Calculated properties

At the DFT-HSE06 level, Al1 Ga4 P3 Sb2 in Cm shows a computed band-gap energy of 1.20 eV.
According to N12, the (100) surface of YZnGa3 in I4mm (12.5 Å film) has a computed band-gap energy of 0.00 eV.
At the r²SCAN+D3(BJ) level, As4 Ga4 In1 Sb1 in Imm2 shows a computed band-gap energy of 0.38 eV.
At the DFT-PBEsol level, the Cd1 Pb2 Se1 Te2(100) surface in Imm2 (8.7 Å thin film) shows a computed band-gap energy of 0.29 eV.
According to HSE12s, the intermetallic ScTi4Rh5(101) surface in P4/mmm (11.7 Å thin film) has a computed band-gap energy of 0.00 eV.
At the HSE12 level, the As1 Ba2 Bi1 Hg1(100) surface in Cmc21 (4.8 Å thin film) shows a computed band-gap energy of 1.26 eV.
According to DFT-HSE06, the (010) face of indium gold arsenide InAuAs2 in C2/m (7.4 Å thin film) has a computed band-gap energy of 0.00 eV.
According to DFT-PBEsol, the Ag1 P1 S4 Zn1(100) surface in I-4 (5.7 Å thin film) has a computed band-gap energy of 2.44 eV. In experiments on bulk Ag1 P1 S4 Zn1 (Pna21), the band gap is 2.76 eV (powder, optical gap).